Q: What does HISS+SOC give for SnPb₃S₂Se₂ (space group Cmmm)?
A: The mean atomic volume is 27 A^3/atom.

Task: estimate the DFT-r2SCAN result for the ruthenium nickel gallium silicide RuNiGaSi (space group Pmmm).
Answer: mean atomic volume 12 A^3/atom

Measurements on In2S3 (R-3c) at ambient pressure find a volume of 21.83 Å³/atom (diffraction).
Q: What does r2SCAN+rVV10 give for corundum-type In₂S₃ (at 4 GPa)?
A: The mean atomic volume is 21 A^3/atom.

Q: What does DFT-r2SCAN give for BaCaBi2O4I2 (space group Amm2) (+2% biaxial strain in the (001) plane)?
A: The mean atomic volume is 24 A^3/atom.

Q: What does r2SCAN+D3(BJ) give for Janus SnSSe (+2% uniaxial strain along [11-20])?
A: The mean atomic volume is 25 A^3/atom.

Q: What does PET-MAD-S 1.6 (machine-learned potential) give for the yttrium aluminum hydride YAlH₆ (space group R3̄m)?
A: The mean atomic volume is 8 A^3/atom.

Q: What does DFT-HSE06 give for intermetallic TiPt₆Pd (space group P4/mmm) (at 15 GPa)?
A: The mean atomic volume is 14 A^3/atom.

Task: estimate the DFT-r2SCAN result for Ta2Li (space group P21/m) (at 5 GPa).
Answer: mean atomic volume 17 A^3/atom

Q: What does GFN1-xTB (tight binding) give for Nb4S3Se5 (space group P3m1)?
A: The mean atomic volume is 17 A^3/atom.

Q: What does DFT (LDA) give for Nb₄C₃N (space group Cmmm)?
A: The mean atomic volume is 11 A^3/atom.

Measurements on SiC (27-layer polytype, R3m) at ambient pressure find a volume of 10.34 Å³/atom (diffraction).
Task: estimate the PET-OMAD-S (machine-learned potential) result for SiC (space group Pnnm) (at 3 GPa).
Answer: mean atomic volume 11 A^3/atom

Q: What does PBEsol+D3(BJ) give for GaPSe4 (space group P-42c) (remark: doubtful: it relaxed to a cell whose proportions differ from the given one's by over 8%)?
A: The mean atomic volume is 25 A^3/atom.